DFT results

We ran r2SCAN+rVV10 on cubic TlGeO3 [Pm-3m, #221] and found that its net magnetization is 0.0 μ_B/atom.
We ran r2SCAN+U on CaCuO2 [Cmcm] and found that its ΔH_f is -2.0 eV per atom.
When TiAuTl [F-43m] (temperature: 600, bands: hse06, carriers: electrons, doping: 19) is calculated with derived from AMSET without the carriers' screening of phonons (r2SCAN's bands fitted to HSE06's, with spin-orbit coupling), and from the phonons' Boltzmann equation (r2SCAN), the dimensionless figure of merit at 600 K, optimised over electron concentration, with the phonon thermal conductivity scaled from 300 K is 0.93.
We ran DFT-r2SCAN on tetragonal Li-Pd-Pt compound Li5Pd4Pt [P4/m, #83] and found that its volume per atom is 13 Å3/atom.
When cubic aluminum nitride (AlN) [Fm-3m, #225] is calculated with r2SCANh (remark: without LO-TO splitting), the ω_max(Γ) is 474 cm-1. When AlN (F-43m) is measured, the highest zone-centre phonon is 646 cm⁻¹ (film, infrared spectroscopic ellipsometry).
We ran r2SCAN with independent particles and r2SCANh's gap, at long wavelengths on chalcopyrite ZnGeAs2 [I-42d] (gap: own, wavelength: 589, thickness: 500) and found that its independent-particle refractive index in the long-wavelength limit is 3.45 and its static birefringence Δn (IPA) is 0.037. Experiment gives it a refractive index of 3.5 (experimental value quoted from a compilation).
When orthorhombic barium lead titanium oxide (Ba2Pb2Ti3O10) [Fmm2, #42] is calculated with DFT-HSE06, the calculated band gap is 3.6 eV.
We ran r2SCAN+rVV10 on monoclinic InGe2P [Cm, #8] and found that its modulus of rigidity is 37 GPa and its tensile modulus is 92 GPa.